r²SCAN+rVV10 run on germanium ditelluride (GeTe2) [P-3m1] finished: unit-cell parameter a = 4.165 Å, c-axis lattice parameter = 5.433 Å, ρ = 6.669 g cm⁻³, mean nearest-neighbour distance = 2.896 Å, average distance d_avg from Ge to the 6 nearest atoms = 2.896 Å
r²SCAN run on BaCaAg2As2 [P-3m1], Pb substituting for Ag, 1 in 8 finished: unit-cell parameter a = 4.574 Å, c-axis lattice parameter = 8.510 Å, average distance from the impurity site to the 3 nearest atoms = 2.841 Å, relative change in volume per atom = 3.391 %
r²SCAN run on VRuPtNi [Pmmm], Ti_V center, substituted fraction x = 1/8 finished: unit-cell parameter a = 3.567 Å, lattice parameter b = 3.725 Å, c-axis lattice parameter = 3.923 Å, average distance from the impurity site to the 12 nearest atoms = 2.674 Å, relative change in volume per atom = 0.467 %
r²SCAN run on strontium borophosphate (SrBPO5) [P31] finished: unit-cell parameter a = 6.863 Å, c-axis lattice parameter = 6.823 Å
r²SCAN run on CoNi3Cu2Al6 [Amm2] finished: unit-cell parameter a = 2.865 Å, lattice parameter b = 5.818 Å, c-axis lattice parameter = 17.29 Å
r²SCAN run on La3Pd4 [R-3] finished: unit-cell parameter a = 14.01 Å, c-axis lattice parameter = 5.806 Å
r²SCAN run on YPt2Cu [P4/mmm], Fe substituting for Pt, 1 in 16 finished: unit-cell parameter a = 4.111 Å, c-axis lattice parameter = 3.945 Å, average distance from the impurity site to the 12 nearest atoms = 2.853 Å, relative change in volume per atom = -0.123 %
r²SCAN run on W2MnB2 [P4/mbm] (remark: not the ground state) finished: unit-cell parameter a = 5.805 Å, c-axis lattice parameter = 3.153 Å [expt.: a = 5.786, c = 3.16 Å (diffraction)]
r²SCAN run on Sn3GeSe4 [Pmn21] finished: unit-cell parameter a = 11.95 Å, lattice parameter b = 6.158 Å, c-axis lattice parameter = 6.052 Å
r²SCAN run on MnPt3Al2 [P4/mmm], Ga_Pt center (next to 8 Al and 4 Pt), substituted fraction x = 1/12 finished: unit-cell parameter a = 2.868 Å, c-axis lattice parameter = 10.63 Å, average distance from the impurity site to the 12 nearest atoms = 2.765 Å, relative change in volume per atom = 0.662 %
r²SCAN+rVV10 run on trigonal GST-147, Ag_Sb center (site 2 of 2), substituted fraction x = 1/12 finished: unit-cell parameter a = 4.231 Å, c-axis lattice parameter = 23.98 Å, average distance from the impurity site to the 6 nearest atoms = 3.013 Å, relative change in volume per atom = -2.119 %
r²SCAN run on BaPdCuGa [R3m] finished: unit-cell parameter a = 4.392 Å, c-axis lattice parameter = 16.79 Å, ρ = 6.698 g cm⁻³, mean nearest-neighbour distance = 2.704 Å, shortest interatomic distance = 2.556 Å
HSE06 run on ordered In0.625Ga0.375N [Pm] finished: unit-cell parameter a = 5.916 Å, lattice parameter b = 3.393 Å, c-axis lattice parameter = 11.02 Å
HSE06 run on Sc6ZnGeN8 [P-42m], C_N center (next to 1 Ge and 3 Sc), substituted fraction x = 1/16 finished: unit-cell parameter a = 4.819 Å, c-axis lattice parameter = 9.525 Å, average distance from the impurity site to the 4 nearest atoms = 2.169 Å, relative change in volume per atom = 0.979 %
rVV10 run on tritin tetroxide (Sn3O4) [P21/c], W_Sn center (6-fold site), substituted fraction x = 1/12 finished: unit-cell parameter a = 8.331 Å, lattice parameter b = 4.916 Å, c-axis lattice parameter = 5.851 Å, average distance from the impurity site to the 6 nearest atoms = 2.005 Å, relative change in volume per atom = -1.133 %
r²SCAN run on orthorhombic inverse perovskite Sr3SiO, P_O center, x_P = 12.5% finished: unit-cell parameter a = 7.265 Å, lattice parameter b = 10.24 Å, c-axis lattice parameter = 7.217 Å, average distance from the impurity site to the 6 nearest atoms = 2.804 Å, relative change in volume per atom = 4.585 %
r²SCAN run on Sc2Ti2CBi2 [I4/mmm] finished: unit-cell parameter a = 4.271 Å, c-axis lattice parameter = 15.05 Å, ρ = 7.445 g cm⁻³, mean nearest-neighbour distance = 2.434 Å, shortest interatomic distance = 2.136 Å
r²SCAN+rVV10 run on BiAsSe3 [R3m], Sb_As center, substituted fraction x = 1/7 (remark: doubtful: the cells may differ in a second way, such as a distortion that only some of them made, so their differences needn't come from the stated change) finished: unit-cell parameter a = 4.054 Å, c-axis lattice parameter = 28.89 Å, average distance from the impurity site to the 6 nearest atoms = 2.954 Å, relative change in volume per atom = 5.674 %
r²SCAN+D3(BJ) run on Zr2Sn2S7Se [P3m1], Br_S center (site 5 of 7), x_Br = 14.3% finished: unit-cell parameter a = 3.676 Å, c-axis lattice parameter = 24.07 Å, average distance from the impurity site to the 3 nearest atoms = 2.787 Å, relative change in volume per atom = 0.898 %
r²SCAN run on Ba4AgAuO6 [Cmcm] finished: unit-cell parameter a = 13.25 Å, lattice parameter b = 5.809 Å, c-axis lattice parameter = 11.43 Å [expt.: a = 13.275, b = 5.782, c = 11.396 Å (diffraction, on the paper's own axes)]
r²SCAN run on MgZnSSe [Pm] finished: unit-cell parameter a = 6.951 Å, lattice parameter b = 3.998 Å, c-axis lattice parameter = 13.07 Å
r²SCAN run on Ca3PdIn3Ge2 [P-62m] finished: unit-cell parameter a = 7.350 Å, c-axis lattice parameter = 4.421 Å, ρ = 5.752 g cm⁻³, mean nearest-neighbour distance = 2.914 Å, shortest interatomic distance = 2.833 Å
r²SCAN run on SrCuSi3 [I4mm], Ge_Si center (5-fold site), substituted fraction x = 1/27 finished: unit-cell parameter a = 4.270 Å, c-axis lattice parameter = 9.870 Å, average distance from the impurity site to the 5 nearest atoms = 2.575 Å, relative change in volume per atom = 0.460 %
r²SCAN run on Pt4CuAl3 [C2/m], Ga_Al center (next to 4 Al and 8 Pt), substituted fraction x = 1/12 finished: unit-cell parameter a = 5.633 Å, lattice parameter b = 5.632 Å, c-axis lattice parameter = 7.632 Å, average distance from the impurity site to the 12 nearest atoms = 2.706 Å, relative change in volume per atom = 0.152 %
r²SCAN run on AgCuGa2Se2Te2 [C2], I substituting for Te, 1 in 10 finished: unit-cell parameter a = 8.434 Å, lattice parameter b = 11.73 Å, c-axis lattice parameter = 5.962 Å, average distance from the impurity site to the 4 nearest atoms = 2.849 Å, relative change in volume per atom = 1.296 %
r²SCAN run on w-BN [P63mc] finished: unit-cell parameter a = 2.544 Å, c-axis lattice parameter = 4.208 Å [expt.: a = 2.553, c = 4.228 Å (wurtzite, XRD)]
r²SCAN run on Ag2La4HgSn [Pmmm], Cd_Ag center (site 2 of 2), x_Cd = 25% finished: unit-cell parameter a = 3.888 Å, lattice parameter b = 7.727 Å, c-axis lattice parameter = 7.843 Å, average distance from the impurity site to the 8 nearest atoms = 3.383 Å, relative change in volume per atom = 1.400 %
r²SCAN run on Ca2Zn4InGa3 [P-4m2] finished: unit-cell parameter a = 4.206 Å, c-axis lattice parameter = 11.11 Å
r²SCAN run on SrMgRh4 [F-43m], Cu_Rh center, x_Cu = 6.25% finished: unit-cell parameter a = 7.473 Å, average distance from the impurity site to the 6 nearest atoms = 2.639 Å, relative change in volume per atom = -0.457 %
r²SCAN run on purple plague (AuAl2) [Fm-3m], Cd substituting for Al, 1 in 16 finished: unit-cell parameter a = 6.041 Å, average distance from the impurity site to the 4 nearest atoms = 2.718 Å, relative change in volume per atom = 1.741 %
r²SCAN run on La12InSn3 [P4/mmm] finished: unit-cell parameter a = 5.054 Å, c-axis lattice parameter = 20.20 Å
r²SCAN run on Sr3Al11 [C2/m], Ge substituting for Al (12-fold site), 1 in 22 (remark: doubtful: the cells may differ in a second way, such as a distortion that only some of them made, so their differences needn't come from the stated change) finished: unit-cell parameter a = 13.48 Å, lattice parameter b = 11.59 Å, c-axis lattice parameter = 4.319 Å, average distance from the impurity site to the 12 nearest atoms = 3.393 Å, relative change in volume per atom = 4.924 %